Computed values

NiAs-type PtBi (P63/mmc), (10-10) surface, 11.3 Å film by DFT (PBEsol) → surface energy 0.73 J/m2
Mo3W4 (I4/mmm) by PET-OMAD-S (machine-learned potential) → elastic constant C44 102.9 GPa, Poisson's ratio (Hill average) 0.328, longitudinal speed of sound in a polycrystal 5.229 km/s, transverse speed of sound in a polycrystal 2.645 km/s, elastic Debye temperature 353.8 K
MgCd2O3 (P3m1), (11-20) surface, 3.4 Å film by DFT (PBEsol) → mean distance to the nearest neighbour 1.968 Å, distance between the film's outermost nuclei 2.068 Å, shortest distance between two atoms 1.857 Å
Ni2GeSi (P21/m), (001) surface, 17.0 Å film by DFT (PBEsol) → calculated band gap 0.00 eV
AsGaP2 (Cm) by optB88-vdW → calculated smallest direct gap 0.604 eV
O2Ti (P42/nmc) by DFT (PBEsol) → volume 9.7 Å³/atom; vs experimental value: O2Ti (P42/mnm): volume 10.41 Å³/atom (diffraction)
HfNi2Si2 (I4/mmm) by RPBE → density of states within about 0.2 eV of the Fermi level 0.527 states/eV per atom
AgAl3 (C2/m), (100) surface, 14.3 Å film by DFT (PBE) → surface energy 0.67 J/m2
wurtzite InP (P63mc), (11-20) surface, 4.2 Å film by r2SCAN meta-GGA → electron affinity 3.50 eV; vs experimental value: InP (cubic, F-43m): electron affinity 4.4 eV
h-MgO(10-10) surface (P63/mmc), 18.3 Å film by rSCAN (remark: doubtful: it includes the strain energy of another functional's geometry) → surface energy 1.25 J/m2; vs experimental value: MgO (phase not stated): surface energy 1.2 J/m² (single crystal, 77 K, approximate mean effective surface energy to initiate cleavage, pre-cracked and tested at -196 C, double-cantilever beam cleavage)
HfO2 (P42/nmc) by DFT (PBE) → volume 11.4 Å³/atom; vs experimental value: HfO2 (P21/c): volume 11.53 Å³/atom (diffraction)
Rh2S3 (R-3c) by DFT (PBE) → lattice constant a 6.003 Å, lattice constant c 15.88 Å
CuZn(10-10) surface (R-3m), 3.8 Å film by DFT (PBEsol) (remark: doubtful) → density of states within about 0.2 eV of the Fermi level 0.407 states/eV per atom
L10 NiPt (P4/mmm) by DFT (PBE) → density of states within about 0.2 eV of the Fermi level 1.439 states/eV per atom, mean Fermi velocity 3.175 10⁵ m/s, spin polarisation near the Fermi level -56.94 %, largest spin moment on one atom 0.779 μB; vs experimental value: Ni0.5Pt0.5 (alloy, Fm-3m): ordered moment 0.28 μB (for Ni, magnetic diffuse neutron scattering)
Bi2Sb2SeTe5, 2D form by r2SCAN meta-GGA (remark: doubtful) → electron affinity 4.36 eV
HLi4N, (001) slab, about 10 Å thick by PBE0@PBE → ionization energy 3.60 eV
N2OTi2(010) surface (Cc), 5.1 Å film by r2SCAN meta-GGA → calculated smallest direct gap 1.939 eV
AlAsPt2Ti2(100) surface (Pmn21), 3.9 Å film by DFT (PBEsol) → work function 4.29 eV
α-H2Mg(001) surface (P42/mnm), 9.0 Å film by PET-MAD-S 1.6 (machine-learned potential) → surface energy 0.80 J/m2
Zn2SSe (P3m1), neutral Zn vacancy (site 6 of 6), 36-atom cell by DFT-LDA (remark: doubtful) → net spin moment of the cell 0.407 μB, largest spin moment on one atom 0.077 μB
BaCaF4 (R-3m) by PW91 → calculated smallest direct gap 6.815 eV
bixbyite In2O3, neutral hydrogen interstitial, 40-atom cell, O-rich by DFT (PBE) (remark: doubtful) → formation energy 0.17 eV
MnSe2(001) surface (Pa-3), 8.7 Å film by r2SCAN meta-GGA (remark: not the ground state) → density of states within about 0.2 eV of the Fermi level 0.486 states/eV per atom, spin polarisation near the Fermi level -3.31 %, largest spin moment on one atom 3.528 μB
ReVS3Te (Pmn21), sheet, 1 layer by PBE+rVV10L (remark: doubtful) → electron affinity 3.80 eV